Calculated properties

[HSE06@PBE] MgZnO2 [P-4m2], -2.4% biaxial strain in the (110) plane, other dimensions held: computed smallest direct gap = 3.760 eV [experimental value: MgZnO2 (alloy, P63mc): band gap = 4.5 eV (film)]
[PBEsol] SiGe5N8 [No. 166], under +6.75% shear between [11-20] and [1-100]: computed smallest direct gap = 1.520 eV
[PBEsol] MgZrCSe [No. 156]: computed smallest direct gap = 1.135 eV
[LDA] WMoSe2Te2 [No. 187]: computed smallest direct gap = 0.431 eV
[PBEsol0] cubic BaF2 [No. 225], uniaxial strain ∥ [111]: +1.6%: computed smallest direct gap = 9.327 eV [experimental value: unstrained BaF2 (Fm-3m): smallest direct gap = 11.0 eV (far-UV reflectance)]
[r²SCAN+rVV10] Si2CO6 [C222], at 5 GPa: computed smallest direct gap = 6.692 eV
[HSE06] TiGeO4 [No. 65]: computed smallest direct gap = 2.760 eV
[LDA] GaY2N3 (gallium yttrium nitride) [No. 156]: computed smallest direct gap = 1.428 eV
[PBE+U] cubic perovskite SrTiO3: computed smallest direct gap = 2.528 eV [experimental value: smallest direct gap = 3.75 eV (cubic perovskite, Γ-Γ)]
[HSE06@PBE] HfZr3O8 (hafnium zirconium oxide) [No. 25], (001) biaxial strain, ε = -3%: computed smallest direct gap = 6.475 eV
[PBEsol] monoclinic LaTaO4 [No. 14], uniaxial strain ∥ [100]: +1.5%: computed smallest direct gap = 3.523 eV
[PBE0@PBE] Hf3S4Se2, two-dimensional crystal, uniaxial strain of -0.5% in the sheet plane, transverse to the shortest primitive vector: computed smallest direct gap = 2.697 eV
[PBE] ZnBi2SnO6 (zinc bismuth tin oxide) [No. 146]: computed smallest direct gap = 3.021 eV
[PBE0@PBE] GaAlSb2 [Cm], +1.6% uniaxial strain along [001]: computed smallest direct gap = 1.550 eV
[PBE+D3(BJ)] MgCdZn2S4 (magnesium cadmium zinc sulfide) [No. 156], uniaxial strain ∥ [11-20]: -0.75%: computed smallest direct gap = 1.798 eV
[B3PW91] In2GaP3 (indium gallium phosphide) [No. 156]: computed smallest direct gap = 1.446 eV
[PBEsol] Ba2SnTiO6 (barium tin titanium oxide) [No. 99], under +1.5% shear between [001] and [100]: computed smallest direct gap = 3.082 eV
[HSE06@PBE] GeS2 [P6222], on the lattice of SiS2: computed smallest direct gap = 2.377 eV
[TPSS] WMo3S8 (tungsten molybdenum sulfide) [No. 44], uniaxial strain ∥ [001]: -3%: computed smallest direct gap = 1.554 eV
[HSE06] SnSiO4 [No. 5]: computed smallest direct gap = 4.880 eV
[rSCAN] α-NaVO3: computed smallest direct gap = 3.498 eV [experimental value: band gap = 3.1 eV (powder, 295 K, diffuse reflectance)]
[GFN1-xTB (tight binding)] ZrSi4C5 [No. 82]: computed smallest direct gap = 1.638 eV
[GW (G0W0 from PBE)] ScAlN2 (scandium aluminum nitride) [No. 123]: computed smallest direct gap = 1.837 eV
[r2SCAN] WS2 (tungsten sulfide), two-dimensional crystal: computed smallest direct gap = 1.924 eV
[LDA] ilmenite-type ZnTiO3: computed smallest direct gap = 3.021 eV [experimental value: band gap = 3.1 eV]
[GW (G0W0 from LDA)] BaTiO3 [Amm2]: computed smallest direct gap = 4.643 eV [experimental value: BaTiO3 (tetragonal, P4mm): smallest direct gap = 3.05 eV (single crystal, 298 K, from k^2 extrapolation, optical absorption edge)]
[GW (G0W0 from PBE)] cubic GeTiO3: computed smallest direct gap = 3.371 eV
[GW (G0W0 from PBE)] CsSr2AsCl2 [P-6m2], +1.5% shear strain between [0001] and [1-100]: computed smallest direct gap = 1.079 eV
[PBE0+D3(BJ)-ATM] Ba3SnTi2O9 (barium tin titanium oxide) [No. 123], +1% equibiaxial strain in (100), other strain components zero: computed smallest direct gap = 4.049 eV
[GW (G0W0 from PBEsol)] NbNO [No. 109], under 4 GPa pressure: computed smallest direct gap = 2.258 eV [experimental value: NbNO (P21/c): band gap = 2.1 eV (film)]
[HSE06] fluorite-type MgF2: computed smallest direct gap = 8.907 eV [experimental value: MgF2 (P42/mnm): optical gap = 11.8 eV (single crystal)]
[HSE06@PBE] PbSnO3 [Amm2]: computed smallest direct gap = 3.413 eV [experimental value: PbSnO3 (Fd-3m): band gap = 2.8 eV (powder, UV-vis diffuse reflectance)]